Computed values

Formula  Symmetry  System  Theory  Remark  Maximum zone-center phonon frequency (no LO-TO splitting) [cm-1]  experimental value
IrGe  P4/nmm  -  HSE06  without LO-TO splitting  228  -
Cd4Zn3S5Te2  R3m, No. 160  +1% isotropic strain within the (0001) plane  r2SCAN  without LO-TO splitting  325  -
GeSi3C6  Cm, No. 8  at 10 GPa  r2SCAN  without LO-TO splitting  1103  -
Cd3Hg2Se5  I-4m2, No. 119  uniaxial strain ∥ [100]: -2%  r2SCAN  without LO-TO splitting  194  -
Hf2Cr3Mn  R-3m  +2.4% uniaxial strain along [11-20]  PET-OMat-S (machine-learned potential)  without LO-TO splitting  339  -
Ti3SnC  Pm-3m, No. 221  -  HSE06  without LO-TO splitting  629  -
SrMg2Sn2  I4/mmm, No. 139  uniaxial strain ∥ [110]: +1.2%  HSE06  without LO-TO splitting  248  -
La2Ga2TeSe3  Pm, No. 6  -  PBEsol  without LO-TO splitting  209  -
alpha-diantimony tritelluride  -  +2.4% shear, axes [1-100] and [11-20]  rVV10  without LO-TO splitting  155  unstrained Sb2Te3 (rhombohedral, R-3m): highest zone-centre phonon 165 cm⁻¹ (Raman spectroscopy)
Mg3VO4  P2/c, No. 13  (100) in-plane biaxial strain of -3.6%, no out-of-plane cell relaxation  PBEsol  without LO-TO splitting  634  -
CdZn2Se3  P3m1, No. 156  at 1.5 GPa  PET-OMAD-S (machine-learned potential)  without LO-TO splitting  233  -
AgLa2C3O9F  P-6m2  -  PBEsol  without LO-TO splitting  1452  -
BeS  P-3m1  -  r2SCAN+D3(BJ)  without LO-TO splitting  600  -
Ba2GeSiN4  I-4, No. 82  -  PBEsol  without LO-TO splitting  858  -
Ge3O4  P21/c, No. 14  -  r2SCAN+rVV10  without LO-TO splitting  797  -
CaCuPtSi2  I-4m2, No. 119  (001) in-plane biaxial strain of +2.4%, no out-of-plane cell relaxation  PBEsol  without LO-TO splitting  369  -
Mg3GeSe4  I-42m, No. 121  -  PET-OMAD-S (machine-learned potential)  without LO-TO splitting  270  -
PdMn8  I4/mmm  on the lattice of PdNi8  r2SCAN  doubtful: a missing or small moment may come from starting with too little spin, or none; without LO-TO splitting  325  -
Ta3Ru2In3  P-62m, No. 189  -  PET-MAD-S 1.6 (machine-learned potential)  without LO-TO splitting  198  -
AgAu2Al  P63/mmc, No. 194  -  HSE06  without LO-TO splitting  260  -
Li3Nb2BiO9  P-3m1, No. 164  -  PBEsol  without LO-TO splitting  889  -
Ta2GeB  P63/mmc, No. 194  -  HSE06  without LO-TO splitting  674  -
NiPdAg2O4  P2/m  +1% biaxial strain in the (001) plane  r2SCAN  without LO-TO splitting  631  -
CdSc3C  Pm-3m  -  MACE-MPA-0 (machine-learned potential)  without LO-TO splitting  369  -
TiSnPtS6  R3, No. 146  +1.2% isotropic strain within the (0001) plane  SevenNet-0+D3(BJ) (machine-learned potential)  doubtful: it relaxed to a cell whose proportions differ from the given one's by over 8%; without LO-TO splitting  326  -
NaSbSe2  R-3m, No. 166  -  HSE06  without LO-TO splitting  196  -
cubic zinc dioxide  -  +2% isotropic strain within the (001) plane  r2SCAN  without LO-TO splitting  871  -
MnBeZn2O4  I-42m, No. 121  uniaxial strain ∥ [110]: -2.4%  CAM-B3LYP  without LO-TO splitting  672  -
Nb2MoO8  P1  +2.4% biaxial strain in the (001) plane  r2SCAN  without LO-TO splitting  957  -
Ti2MoRu  Fm-3m, No. 225  -  vdW-DF-C09  without LO-TO splitting  274  -
scandium disilicide  Cmcm, No. 63  -  r2SCAN  without LO-TO splitting  454  -
SiGe4C  P3m1, No. 156  -  HSE06  without LO-TO splitting  660  -